First-principles data

[SevenNet-l3i5+D3(BJ) (machine-learned potential)] AlIn2O6Sc [#146]: V/N = 11 Å³ per atom
[PET-OMAD-S (machine-learned potential)] Al9Sr5 [#166], +2% (0001) biaxial strain: V/N = 25 Å³ per atom [experiment: unstrained Al9Sr5 (R-3m): volume 25.47 Å³/atom (diffraction)]
[DFT-r2SCAN] As5Ga3In2 [#44], -0.8% (001) biaxial strain: V/N = 25 Å³ per atom
[PET-OMAD-S (machine-learned potential)] MoN3Zr2 [#164], +2% (0001) biaxial strain: V/N = 11 Å³ per atom
[DFT-PBEsol] Se5Te [#5], +1.5% (010) biaxial strain: V/N = 26 Å³ per atom
[MEAM (force field)] Co4Fe2MnNi5 [#25], -0.8% (001) biaxial strain: V/N = 11 Å³ per atom
[PBE+D3(BJ)] Mg4O5Zn [#87]: V/N = 10 Å³ per atom
[PET-OMat-S (machine-learned potential)] In2BSb3 [P-3m1]: V/N = 25 Å³ per atom
[revTPSS] Heusler Ag2LiSn: V/N = 17 Å³ per atom [experiment: volume 17.90 Å³/atom (293 K, diffraction)]
[SevenNet-l3i5 (machine-learned potential)] α-GaPO4 [P3121]: V/N = 14 Å³ per atom [experiment: volume 12.60 Å³/atom (173 K, diffraction)]
[DFT-PBE] InN4Sc3 [#12], C2/m configuration, 38% heteroatomic pairs: V/N = 12 Å³ per atom
[DFT-PBEsol] BiInS2 [#156], at 6 GPa: V/N = 24 Å³ per atom
[rigid-ion Morse (force field)] Ge3O8Sn [#3], +2% [001] uniaxial strain: V/N = 10 Å³ per atom
[rVV10] Al4In2N3Sb3 [#156]: V/N = 20 Å³ per atom
[WC] Ti3Ag [Pm-3n]: V/N = 16 Å³ per atom [experiment: Ti3Ag (P4/mmm): volume 17.31 Å³/atom (diffraction)]
[DFT-PBEsol] NSTa2 [#38], -2.4% [010] uniaxial strain: V/N = 14 Å³ per atom